{"compound": "triclinic Ba4FeO5", "space_group": "P1", "method": "r2SCAN+U", "enthalpy of formation [eV atom⁻¹]": -2.52}
{"compound": "D019 YAl3", "method": "r2SCAN", "enthalpy of formation [eV atom⁻¹]": -0.47, "measured": "formation enthalpy = -185.6 kJ/mol (Calvet calorimetry)"}
{"compound": "orthorhombic LuSBr", "space_group": "Pmmn", "method": "r2SCANh", "enthalpy of formation [eV atom⁻¹]": -2.29}
{"compound": "orthorhombic VNiP", "space_group": "Pnma", "method": "PBE", "enthalpy of formation [eV atom⁻¹]": -0.78}